Simulation summary

r2SCAN run on beta-bismuth tetratitanate, +2% equibiaxial strain in (001), other strain components zero finished: lowest optical phonon frequency at Γ (imaginary shown as negative) = -80.16 cm-1
HSE06 run on YCoAl2 (Cmcm) finished: lowest optical phonon frequency at Γ (imaginary shown as negative) = 111.4 cm-1
Stillinger-Weber (force field) run on CdHgZn2Se4 (P3m1, no. 156) finished: atomic volume = 25 Å3/atom
r2SCAN run on CaLuSeS (R3m, no. 160) finished: mass per unit volume = 6.083 g/cm^3, mean nearest-neighbour (NN) spacing = 2.764 Å, lattice parameter a = 3.950 Å, c = 19.76 Å, ⟨dNN⟩ (Lu site, 6-fold coordination) = 2.768 Å
MACE-MPA-0 (machine-learned potential) run on AlN (R3m) finished: atomic volume = 11 Å3/atom [experimental value: AlN (P63mc): volume = 10.43 Å³/atom (diffraction)]
r2SCAN+SOC run on BaCdTiSe4 (P4/nbm, no. 125) finished: formation enthalpy = -1.4 eV/atom
MACE-MPA-0 (machine-learned potential) run on RbPN2 (Fd-3m) finished: lowest optical phonon frequency at Γ (imaginary shown as negative) = -104.1 cm-1
MACE-MPA-0 (machine-learned potential) run on Ga4Al3PAs6 (R3m, no. 160) finished: lowest optical phonon frequency at Γ (imaginary shown as negative) = 34.82 cm-1
PBEsol run on TiNb2Si2 (P4/mbm, no. 127) finished: elastic constant C33 = 323.1 GPa, elastic constant C44 = 150.1 GPa, Poisson's ratio (Hill) = 0.222, polycrystalline longitudinal elastic wave velocity vl = 7.655 km/s, polycrystalline shear wave velocity = 4.575 km/s, elastic-constant Debye temperature TD = 607.5 K
SCAN run on LaPbSbO6 (P312), +2% biaxial strain in the (11-20) plane finished: atomic volume = 15 Å3/atom
LDA run on ilmenite-type calcium tin oxide finished: atomic volume = 13 Å3/atom [experimental value: volume = 13.29 Å³/atom (diffraction)]
DD-r2SCANH run on stannous oxide (Pmn21, no. 31), (001) in-plane biaxial strain of -2% finished: computed band gap = 2.3 eV [experimental value: unstrained SnO (P4/nmm): band gap = 0.7 eV (indirect, optical absorption)]
MACE-MPA-0 (machine-learned potential) run on Sc3Pd2Au (P4/mmm, no. 123) (remark: without LO-TO splitting) finished: highest optical phonon frequency at Γ = 187 cm-1
optPBE-vdW run on Sn3GeS2Se6 (P3m1), +2.4% uniaxial strain along [1-100] finished: atomic volume = 26 Å3/atom
PET-OMAD-S (machine-learned potential) run on In2Al4P3Sb3 (P3m1, no. 156) (remark: without LO-TO splitting) finished: highest optical phonon frequency at Γ = 425 cm-1
PBEsol run on Au3Cu (Cmmm, no. 65) finished: bulk resistivity at room temperature = 3 uOhm cm [experimental value: Au3Cu (disordered fcc (A1), Fm-3m): resistivity = 2.3 μΩ cm (298 K, phonon part only, residual resistivity subtracted)]